{"formula": "C15H10O2", "sg": "P-1", "case": "1 GPa", "lab value": "C15H10O2 (P-1) at ambient pressure: volume = 9.78 Å³/atom (296 K, diffraction)", "xc": "DFT (LDA)", "average volume per atom [Å³/atom]": 8}
{"formula": "Nb5Ba2O9", "sg": "P4/mmm", "case": "+1% (001) biaxial strain", "lab value": "unstrained Nb5Ba2O9 (P4/mmm): volume = 13.29 Å³/atom (diffraction)", "xc": "DFT (r2SCAN)", "average volume per atom [Å³/atom]": 14}
{"formula": "GaTi3C", "sg": "Pm-3m", "case": "+1.5% (001) biaxial strain", "xc": "r²SCAN-L", "average volume per atom [Å³/atom]": 15}
{"formula": "BiAgBa", "sg": "P63/mmc", "lab value": "volume = 32.17 Å³/atom (293 K, diffraction)", "xc": "WC", "average volume per atom [Å³/atom]": 32}
{"formula": "LiCo2Si", "sg": "Fm-3m", "xc": "DFT (r2SCAN)", "average volume per atom [Å³/atom]": 10}
{"formula": "Cs2H2SSe", "sg": "P-1", "xc": "DFT-PBEsol", "average volume per atom [Å³/atom]": 31}
{"formula": "Cr2SrKRbO8", "sg": "R3m", "case": "+1.5% (0001) biaxial strain", "xc": "DFT (r2SCAN)", "average volume per atom [Å³/atom]": 16}
{"formula": "AsCl3", "sg": "R-3", "case": "3 GPa", "xc": "vdW-DF", "average volume per atom [Å³/atom]": 26}
{"formula": "Sn2NiCu4Ag", "sg": "Pmm2", "xc": "DFT (r2SCAN)", "average volume per atom [Å³/atom]": 15}
{"formula": "C10H14MgN4O8", "sg": "P-1", "case": "-0.75% (001) biaxial strain", "lab value": "unstrained C10H14MgN4O8 (P-1): volume = 9.69 Å³/atom (293 K, diffraction)", "xc": "SevenNet-l3i5+D3(BJ) (machine-learned potential)", "average volume per atom [Å³/atom]": 9}
{"formula": "Y6N5F", "sg": "C2/m", "xc": "PET-MAD-S 1.6 (machine-learned potential)", "average volume per atom [Å³/atom]": 15}
{"formula": "Zn2NiMn", "sg": "I4/mmm", "case": "3 GPa", "xc": "HISS", "remark": "doubtful: it relaxed to a cell whose proportions differ from the given one's by over 8%", "average volume per atom [Å³/atom]": 13}
{"formula": "MgV2O4", "sg": "I41/amd", "case": "at 10 GPa", "lab value": "MgV2O4 (Fd-3m) at ambient pressure: volume = 10.66 Å³/atom (diffraction)", "xc": "DFT (r2SCAN)", "average volume per atom [Å³/atom]": 10}
{"formula": "Hg3Mg2CaO6", "sg": "C2/m", "xc": "DFT (r2SCAN)", "average volume per atom [Å³/atom]": 15}
{"formula": "Ga2PtSrSi", "sg": "I4mm", "case": "10 GPa", "xc": "DFT-PBEsol", "average volume per atom [Å³/atom]": 18}
{"formula": "InAg2Gd", "sg": "P4/mmm", "case": "ordering with P4/mmm symmetry, 33% of pairs unlike", "lab value": "InAg2Gd (Fm-3m): volume = 21.12 Å³/atom (diffraction)", "xc": "PET-OMat-S (machine-learned potential)", "average volume per atom [Å³/atom]": 23}
{"formula": "TiWTa2Se8", "sg": "P-6m2", "xc": "r²SCAN+D3(BJ)", "average volume per atom [Å³/atom]": 22}
{"formula": "GaIn3P4", "sg": "Amm2", "case": "+2.25% (001) biaxial strain", "xc": "DFT (r2SCAN)", "average volume per atom [Å³/atom]": 25}
{"formula": "Ga6SbN2As5", "sg": "Cm", "xc": "DFT-PBEsol", "average volume per atom [Å³/atom]": 20}
{"formula": "SnCa2O4", "sg": "Pbam", "lab value": "volume = 13.02 Å³/atom (diffraction)", "xc": "PET-MAD-S 1.6 (machine-learned potential)", "average volume per atom [Å³/atom]": 13}
{"formula": "MoV7", "sg": "P4/mmm", "xc": "DFT (r2SCAN)", "average volume per atom [Å³/atom]": 14}
{"formula": "cyclohexasulfur (S)", "lab value": "volume = 24.10 Å³/atom (diffraction)", "xc": "DFT (LDA)", "average volume per atom [Å³/atom]": 20}
{"formula": "Fe2TiSr3O9", "sg": "P4/mmm", "case": "uniaxial strain ∥ [110]: -0.8%", "xc": "DFT-PBEsol", "average volume per atom [Å³/atom]": 11}
{"formula": "VMnInCl6", "sg": "P312", "xc": "DFT (r2SCAN)", "average volume per atom [Å³/atom]": 25}
{"formula": "Al2Cu2PtIr", "sg": "Fmm2", "xc": "PET-OMAD-S (machine-learned potential)", "average volume per atom [Å³/atom]": 14}
{"formula": "ScRbI4O12", "sg": "C2", "xc": "hybrid DFT (HSE06)", "average volume per atom [Å³/atom]": 18}
{"formula": "W7Nb", "sg": "P4/mmm", "case": "uniaxial strain ∥ [110]: +2.4%", "xc": "SevenNet-0 (machine-learned potential)", "average volume per atom [Å³/atom]": 16}
{"formula": "Nb5CN4", "sg": "R-3m", "case": "6 GPa", "xc": "DFT (r2SCAN)", "average volume per atom [Å³/atom]": 11}
{"formula": "GaCuBeSe3", "sg": "P1", "case": "ordering with Cm symmetry, 71% of pairs unlike", "xc": "hybrid DFT (HSE06)", "average volume per atom [Å³/atom]": 20}
{"formula": "Cr2TiHf3Si4", "sg": "Amm2", "case": "uniaxial strain ∥ [100]: -1%", "xc": "hybrid DFT (HSE06)", "average volume per atom [Å³/atom]": 15}
{"formula": "SnO", "sg": "Pmn21", "case": "-0.5% (100) biaxial strain", "lab value": "unstrained SnO (P4/nmm): volume = 18.13 Å³/atom (296 K, diffraction)", "xc": "HSE06+D3(BJ)", "average volume per atom [Å³/atom]": 18}
{"formula": "TaLi3O4", "sg": "I-43m", "lab value": "TaLi3O4 (C2/c): volume = 9.43 Å³/atom (293 K, diffraction)", "xc": "DFT (r2SCAN)", "average volume per atom [Å³/atom]": 9}